Simulation summary

TiTaSi<sub>4</sub> [F222, no. 22], +4.5% uniaxial strain along [100] | PBEsol | V/N: 15 Å3/atom
half-Heusler IrMnSb [F-43m] | PBEsol | Debye temperature from elastic constants: 255.6 K
CoCuAl<sub>6</sub> [P-6m2, no. 187], at 2.5 GPa | PBEsol | V/N: 14 Å3/atom
Sc<sub>2</sub>RuFeO<sub>6</sub> [Pmm2, no. 25] | PBE (remark: doubtful) | calculated energy gap: 0.0 eV
Pb<sub>4</sub>SnS<sub>2</sub>Te<sub>3</sub> [C2/m, no. 12], +1% biaxial strain in the (001) plane, other dimensions held | HSE06 | calculated energy gap: 0.4 eV
Hf<sub>3</sub>Co<sub>4</sub>Ni<sub>2</sub>Si<sub>6</sub> [F222, no. 22] | revTPSS | near-Fermi-level density of states (DOS, window half-width ≈ 0.4 eV): 0.612 states/eV per atom
Sc<sub>4</sub>InAlN<sub>6</sub> [C2/m, no. 12], +2% uniaxial strain along [001] | r2SCAN | ε<sub>s</sub>: 49
Ga<sub>2</sub>GeSiO<sub>7</sub> [Cm, no. 8] | PBEsol | calculated energy gap: 2.4 eV
TiMo<sub>2</sub>SnSe<sub>8</sub> [C2/m, no. 12], on the lattice of TiMo2SnS8 | optB86b-vdW | near-Fermi-level density of states (DOS, window half-width ≈ 0.4 eV): 0.460 states/eV per atom
dhcp aluminium | PET-MAD-S 1.6 (machine-learned potential) (remark: without LO-TO splitting) | highest optical phonon frequency at Γ: 339 cm^-1
Sc<sub>2</sub>In [P6<sub>3</sub>/mmc, no. 194] | AM05 | near-Fermi-level density of states (DOS, window half-width ≈ 0.2 eV): 1.343 states/eV per atom
InSbSe2Te [R3m], -2% biaxial strain in the (0001) plane | PBE+D3(BJ) | V/N: 27 Å3/atom
Sr<sub>2</sub>CaHf<sub>3</sub>O<sub>9</sub> [P4/mmm, no. 123], at 4.5 GPa | r2SCAN | calculated energy gap: 4.4 eV
titanium disulphide (TiS<sub>2</sub>) [P-3m1, no. 164], +1.5% uniaxial strain along [11-20] | PBE+D3(BJ) | average strain perpendicular to the loading direction: -0.268 %
silicon(IV) sulfide (SiS<sub>2</sub>) [P2<sub>1</sub>/c, no. 14], +1% biaxial strain in the (100) plane | B3LYP | calculated energy gap: 4.5 eV
NbMoS3Se [P3m1] | LDA | ΔH<sub>f</sub>: -1.0 eV/atom
ordered W<sub>0.5</sub>Mo<sub>0.5</sub>S<sub>2</sub>, atomically thin sheet | HSE06@PBE | calculated smallest valence-to-conduction band gap at the same k-point: 2.394 eV
SrCo<sub>4</sub>InO<sub>7</sub> [Cmc2<sub>1</sub>, no. 36] | PBE+U | largest single-site spin moment (m<sub>max</sub>): 2.950 Bohr magnetons
KCNTe [Pbcm, no. 57] | PBEsol | bulk modulus B<sub>0</sub>: 14 GPa
alpha-trisilicon tetranitride [P31c, no. 159], -1.5% uniaxial strain along [0001], other dimensions held | HSE06@PBE | calculated smallest valence-to-conduction band gap at the same k-point: 6.046 eV; vs lab value: unstrained Si3N4 (P31c): optical gap 5.6 eV (powder, diffuse reflectance edge)
Al<sub>5</sub>InN<sub>6</sub> [P-3m1, no. 164], +3.6% shear strain between [1-100] and [0001] | r2SCANh | calculated smallest valence-to-conduction band gap at the same k-point: 4.822 eV
Ge5SnN8 [Pm] | PBE | ΔH<sub>f</sub>: 0.1 eV/atom
CeLaTe<sub>6</sub>, atomically thin sheet, -1% biaxial strain in its plane | r2SCAN (remark: doubtful) | work function Φ: 4.9 eV
ReCrO<sub>3</sub>F<sub>2</sub> [P2<sub>1</sub>/m, no. 11] | PBE+U | calculated band gap on the k-point mesh, which may exceed the true gap (0 if below 0.1 eV): 0.00 eV